PET-OMat-S (machine-learned potential) run on AlAs2In2P (Cm, #8) finished: volume = 26.3 Å³ per atom
DFT-r2SCAN run on ordered Al0.25Ga0.75P (P-43m, #215), (001) biaxial strain, ε = +2.4% finished: volume = 21.1 Å³ per atom
DFT-PBEsol run on Au3In5SbSn3 (Amm2, #38), (001) biaxial strain, ε = +0.75% finished: volume = 25.7 Å³ per atom
SevenNet-0 (machine-learned potential) run on ordered Hf0.5Zr0.5O2 (Pmmn, #59), -0.5% strain applied along the [100] axis finished: volume = 11.5 Å³ per atom
PBE+D3(BJ) run on InTe (C2/m, #12) finished: volume = 30.5 Å³ per atom; vs observed: InTe (Fm-3m): volume = 29.22 Å³/atom (diffraction)
LAK run on fluorite CeO2, at 16 gigapascals finished: volume = 12.8 Å³ per atom; vs observed: CeO2 (Fm-3m) at ambient pressure: volume = 13.20 Å³/atom (diffraction)
DFT-PBE run on FeMn3Ni4 (Cmmm, #65) finished: volume = 12.2 Å³ per atom
DFT-PBEsol run on orthorhombic MgN2Si, (100) biaxial strain, ε = -1% finished: volume = 10.5 Å³ per atom
AM05 run on CdZn3Te4 (Amm2) finished: volume = 29.6 Å³ per atom
DFT-PBE run on BiH6Na (R-3, #148), (0001) biaxial strain, ε = +0.75% (remark: doubtful) finished: volume = 14.0 Å³ per atom
revPBE run on Ti3HfCP3 (R3m), -3% uniaxial strain along [0001] finished: volume = 14.8 Å³ per atom
PET-MAD-S 1.6 (machine-learned potential) run on Ca2PtZn (Amm2, #38) finished: volume = 24.3 Å³ per atom
DFT-PBE run on bracewellite (CrHO2) finished: volume = 8.3 Å³ per atom; vs observed: CrHO2 (Pmn21): volume = 7.82 Å³/atom (diffraction)
DFT-PBE run on cubic HfO2 (Fm-3m, #225), at 12 gigapascals finished: volume = 10.4 Å³ per atom; vs observed: HfO2 (Fm-3m) at ambient pressure: volume = 11.15 Å³/atom (diffraction)
PET-OMAD-S (machine-learned potential) run on Hf2MoN4Ti (R3m, #160), (11-20) biaxial strain, ε = +1.5% finished: volume = 10.7 Å³ per atom
GFN1-xTB (tight binding) run on Si5C3Ge2 (R3m), at 1.5 GPa finished: volume = 16.2 Å³ per atom
PET-MAD-S 1.6 (machine-learned potential) run on wurtzite MgTe (P63mc, #186), (11-20) biaxial strain, ε = +0.8% finished: volume = 34.1 Å³ per atom; vs observed: unstrained MgTe (P63mc): volume = 33.00 Å³/atom (diffraction)
PET-OMat-S (machine-learned potential) run on Fe2Ni (P-3m1), -1% biaxial strain in the (0001) plane finished: volume = 11.3 Å³ per atom
DFT-PBEsol run on B2 CoAl (Pm-3m), at 6 GPa finished: volume = 10.9 Å³ per atom
SCAN run on AgAl (P-6m2, #187), (0001) biaxial strain, ε = -0.8% finished: volume = 16.0 Å³ per atom; vs observed: unstrained AgAl (R-3m): volume = 17.18 Å³/atom (diffraction)
EAM (force field) run on FePt (Pm-3m, #221) (remark: not the ground state) finished: volume = 12.3 Å³ per atom; vs observed: FePt (P4/mmm): volume = 13.80 Å³/atom (diffraction)
DFT-PBEsol run on ordered Sn1.5Ge0.5C (Imm2, #44) finished: volume = 19.4 Å³ per atom
rev-vdW-DF2 run on CdI2-type Br2Fe, -2% strain applied along the [11-20] axis finished: volume = 24.0 Å³ per atom; vs observed: unstrained Br2Fe (P-3m1): volume = 25.63 Å³/atom (293 K, diffraction)
DFT-PBEsol run on Ge3Ni2Pd2Si (Pm, #6), (001) biaxial strain, ε = -1% finished: volume = 14.0 Å³ per atom
PET-OMAD-S (machine-learned potential) run on I4SbTl (Cmmm, #65) finished: volume = 44.7 Å³ per atom
PET-OMAD-S (machine-learned potential) run on NbRu2Si2Zr (Pm, #6), at 6 gigapascals finished: volume = 14.6 Å³ per atom
PET-MAD-S 1.6 (machine-learned potential) run on LiPb2O6I (Fm-3m), -3% biaxial strain in the (111) plane finished: volume = 12.4 Å³ per atom
DFT-PBEsol run on Al2As6Ga3In (P31m, #157), (0001) biaxial strain, ε = -0.8% finished: volume = 23.3 Å³ per atom
PBE+U run on As2Co2O8Sr (P-1, #2) finished: volume = 13.5 Å³ per atom; vs observed: volume = 12.70 Å³/atom (diffraction)
rev-vdW-DF2 run on 4H diamond (C) (P63/mmc, #194) finished: volume = 5.7 Å³ per atom; vs observed: C (Fd-3m): volume = 5.67 Å³/atom (diffraction)
DFT (LDA) run on BN (P-6m2, #187) finished: volume = 8.4 Å³ per atom; vs observed: BN (F-43m): volume = 5.91 Å³/atom (diffraction)
DFT-PBEsol run on Mn2Te4Zn (Fd-3m, #227) finished: volume = 26.4 Å³ per atom